Computed values

MnFeO2 (C2/m) by r2SCAN+U+rVV10 → ΔH_f -1.71 eV/atom
Cs2PdF4 (P42/mnm, no. 136) by r2SCAN+rVV10 → shear modulus of elasticity 8 GPa, tensile modulus 20 GPa
NaSrAs (P-62m) by r2SCAN+rVV10 → volume per atom 26.7 Å3/atom; vs experiment: volume = 27.04 Å³/atom (diffraction)
Mn2OsPt (I4/mmm, no. 139) by DFT (PBE) → ΔH_f -0.17 eV/atom
NaMn2SbTe (P1, no. 1) by r2SCAN+rVV10 → magnetic moment 0.00 μ_B/atom
NaLuSe2 (R-3m, no. 166) by r2SCAN+rVV10 → volume per atom 24.1 Å3/atom
P4O9 (R3) by DFT (PBE) → magnetic moment 0.00 μ_B/atom
VPoCl6 (R3, no. 146) by r2SCAN+U → D_calc 3.42 g/cc, signed distance to the hull of all other phases (positive above) 7 meV per atom